LuRbS2 in P6_3/mmc, hexagonal by r²SCAN → formation energy from the elements -2.1 eV per atom
KMn2FeS4 in C2/m by r²SCAN → formation energy from the elements -1.0 eV per atom
Te3Y2 in Pnma, orthorhombic by r2SCAN+rVV10 → formation energy from the elements -1.6 eV per atom
CsHgIn2Sb3 in P4_2/mmc, tetragonal by r2SCAN+rVV10 → formation energy from the elements -0.3 eV per atom
Na2O6OsV in C2/m, monoclinic by r2SCAN+U → formation energy from the elements -1.9 eV per atom
B3Ca4LiN6 in Im-3m, cubic by r2SCAN+rVV10 → formation energy from the elements -1.4 eV per atom
BrClDy2O2 in P4/nmm, tetragonal by PBE → formation energy from the elements -3.0 eV per atom
Ba2(CN2)Cl2 in C2/m by r2SCAN+rVV10 → formation energy from the elements -1.9 eV per atom
CaPb2F6 in P-3m1 by HSE06 → formation energy from the elements -2.9 eV per atom
Br3HI2W2 in Ama2, orthorhombic by r2SCAN+U+rVV10 → formation energy from the elements -0.3 eV per atom
CdMgPd2 in I4/mmm, tetragonal by r²SCAN → formation energy from the elements -0.6 eV per atom
BiTeI in P3m1 by r2SCAN+rVV10 → formation energy from the elements -0.4 eV per atom [expt.: formation enthalpy = -82.58 kJ/mol (298 K, EMF data of Aliev and Babanly 2008)]
AlMgPd2 in Fm-3m, cubic by PBE → formation energy from the elements -0.8 eV per atom
Cu3GdS3 in R-3, rhombohedral by PBE → formation energy from the elements -0.9 eV per atom
F6KW in Immm, orthorhombic by r2SCAN+U → formation energy from the elements -2.9 eV per atom [expt.: F6KW (phase not stated): formation enthalpy = -2224 kJ/mol, or -2.881 eV/atom (single crystal)]
Ba2InO6Sb in Fm-3m, cubic by PBE → formation energy from the elements -2.1 eV per atom
Dy2Se3 in Pnma by PBE → formation energy from the elements -1.9 eV per atom [expt.: Dy2Se3 (phase not stated): formation enthalpy = -964 kJ/mol (direct synthesis calorimetry)]
Co6Ge6Mg in P6/mmm, hexagonal by r²SCAN → formation energy from the elements -0.1 eV per atom
AsCs3 in I4/mcm, tetragonal by r2SCAN+rVV10 → formation energy from the elements -0.4 eV per atom
B2ReV in I4_1md, tetragonal by PBE → formation energy from the elements -0.6 eV per atom
ClCrS in Pbcm, orthorhombic by r2SCAN+rVV10 → formation energy from the elements -1.2 eV per atom
Ba2F12Rb2V3 in R-3m, rhombohedral by r2SCAN+U → formation energy from the elements -3.3 eV per atom
HNiO2 in R-3m, rhombohedral by r²SCAN → formation energy from the elements -1.1 eV per atom [expt.: HNiO2 (phase not stated): formation enthalpy = -391.2 kJ/mol (298 K)]
Br5Cs2Pd in P4/mmm, tetragonal by r2SCAN+rVV10 → formation energy from the elements -1.3 eV per atom